DFT results

GGA-PBEsol run on kotoite-type Mg3B2O6, (010) plane strained biaxially by -0.75% finished: lattice constant a = 4.469 Å, lattice constant b = 5.402 Å, lattice constant c = 8.362 Å, density = 3.134 g/cm³, mean distance to the nearest neighbour = 1.568 Å, shortest distance from Mg to its first shell of neighbours = 2.033 Å; vs experimental value: Mg3B2O6 (Pnnm): a = 4.497, b = 5.398, c = 8.416 Å (diffraction, on the paper's own axes); unstrained Mg3B2O6 (kotoite, Pnnm): density = 3.1 g/cm³ (measured specific gravity)
GGA-PBE run on monoclinic ordered Sn0.5Ge0.5Te [C2/m], +1.5% biaxial (100) strain at constant perpendicular cell length (remark: doubtful: the gap is so narrow that the bands may be inverted) finished: mean electron mass = 0.12 m_e